At the r²SCAN+rVV10 with HSE06 band edges level, P63/mmc Ru(10-11) on R-3 ZnSnF6(01-12) (remark: this method failed a lab check: a barrier's change between two metals on one substrate) shows an electron barrier of 0.226 eV and a hole barrier of 6.10 eV.

At the r²SCAN+rVV10 level, R-3m SrCN2(01-12) on Fddd BaAu2P4(001) shows a shortest distance across of 1.79 Å.

At the r²SCAN+rVV10 level, a HfS₂/phosphorene heterobilayer shows a binding energy of 16.4 meV/Å², a spacing of 3.40 Å and an interface dipole of 0.0823 eV.

At the r²SCAN+rVV10 level, a Pd(111) coating on lithium niobate-type LiNbO₃(112̄0) shows a spacing of 1.80 Å.

According to r²SCAN+rVV10, P2₁/c Ba₃P₁₄(011) covered by Fm3̄m TiN(100) has a shortest distance across of 2.58 Å and an interface dipole of -0.417 eV.

According to r²SCAN+rVV10, Fm3̄m TiN(100) covered by Pm3̄m LaB₆(111) has a work of separation of 1.13 J/m², a shortest distance across of 1.62 Å and a contact potential of 1.05 eV.

At the r²SCAN+rVV10 level, the (11-20) surface of La3MgBi5 (space group P63/mcm) shows a work function of 3.75 eV.

At the r²SCAN+rVV10 with HSE06 band edges level, Pm3̄m YB₆(110)/F4̄3m AlAs(100), lattice match 2 (remark: this method failed a lab check: a barrier's change between two metals on one substrate) shows an electron barrier of 0.755 eV and a hole barrier of 1.23 eV.

At the HSE06 + SOC level, the In₀.₅₆₂₅Ga₀.₄₃₇₅As–In₀.₂₅Al₀.₇₅As heterointerface grown on In₀.₅Al₀.₅As(001) shows an electron barrier from the first layer into the second of 0.813 eV, a hole barrier from the first layer into the second of 0.350 eV, a calculated first layer's gap of 0.605 eV and a calculated second layer's gap of 1.77 eV.

According to r²SCAN+rVV10, Fd3̄m MgCu₂(111) covered by I4₁/amd Sn(110) has a work of separation of 2.24 J/m², a shortest distance across of 2.57 Å and a contact potential of -0.0351 eV.

At the r²SCAN+rVV10 level, I-42d CuGaS2(110) on F-43m CdS(110) shows a work of separation of 0.512 J/m², a shortest distance across of 2.37 Å and an interface dipole of 0.373 eV.

According to r²SCAN+rVV10, Pm-3m ZrIr3(100) on Pm-3m LaAlO3(100), fit 3 (remark: this method failed a lab check: work of separation) has a work of separation of 3.06 J/m².

At the r²SCAN+rVV10 level, Fm3̄m NiSi₂(111) covered by Pm3̄m Ni₃Si(111) shows a work of separation of 3.29 J/m², a shortest distance across of 2.15 Å and a contact potential of 0.382 eV.

At the r²SCAN+rVV10 level, Im-3m K(110) on Pm-3m SrTiO3(100) shows a shortest distance across of 2.64 Å and an interface dipole of -1.48 eV.

According to r²SCAN+rVV10, P6₃mc ZnO(112̄0) covered by P6₃/mmc LiNbO₂(0001) has a work of separation of 1.37 J/m², a shortest distance across of 1.84 Å and an interface dipole of -2.97 eV.

Measurements on Ca2AsI (R-3m) find a volume of 31.10 Å³/atom (diffraction). According to r²SCAN+rVV10, rhombohedral Ca₂AsI (space group R3̄m) has a volume of 30.4 Å³/atom.

At the r²SCAN+rVV10 level, R3̄m NaInSe₂(101̄4) covered by Fm3̄m Rh(110) (remark: this method failed a lab check: work of separation) shows a work of separation of 2.12 J/m².

At the r²SCAN+rVV10 with HSE06 band edges level, P63/mmc BN(0001) on P63mc CdS(11-20) shows a valence offset (film less substrate) of -0.538 eV and a conduction offset (film less substrate) of 2.79 eV.

According to r²SCAN+rVV10, Pnma BaI₂(001) covered by P6₃/mmc WSe₂(0001) has a work of separation of 0.230 J/m², a shortest distance across of 3.48 Å and an interface dipole of -0.170 eV.

At the r²SCAN+rVV10 level, I4/mmm PbF4(001) on R-3m LiCoO2(10-14) shows a work of separation of 1.94 J/m², a shortest distance across of 1.80 Å and an interface dipole of 3.83 eV.

According to r²SCAN+rVV10, Fddd Sc₂Se₃(001) covered by R3̄m Bi(0001) has a shortest distance across of 3.25 Å and an interface dipole of -0.350 eV.

According to r²SCAN+rVV10 with HSE06 band edges, Fm3̄m BaO(100) with an I4/mmm BaO₂(001) overlayer has a valence offset (film less substrate) of -0.644 eV and a conduction offset (film less substrate) of -0.0143 eV.

According to r²SCAN with HSE06 band edges, the CoAl/CdZnTe₂(110) interface (remark: this method failed a lab check: a barrier's change between two contacts on one III–V crystal; this method failed a lab check: a barrier's change between two nitrides or other such compounds on Si or Ge) has an electron barrier of 0.611 eV and a hole barrier of 0.866 eV.

According to HSE06 + SOC, the In₀.₁₈₇₅Al₀.₁₂₅Ga₀.₆₈₇₅As–In₀.₀₆₂₅Ga₀.₉₃₇₅As₀.₈₁₂₅P₀.₁₈₇₅ heterointerface grown on GaAs(001) has an electron barrier from the first layer into the second of 0.0836 eV, a hole barrier from the first layer into the second of 0.0800 eV, a calculated first layer's gap of 1.23 eV and a calculated second layer's gap of 1.39 eV.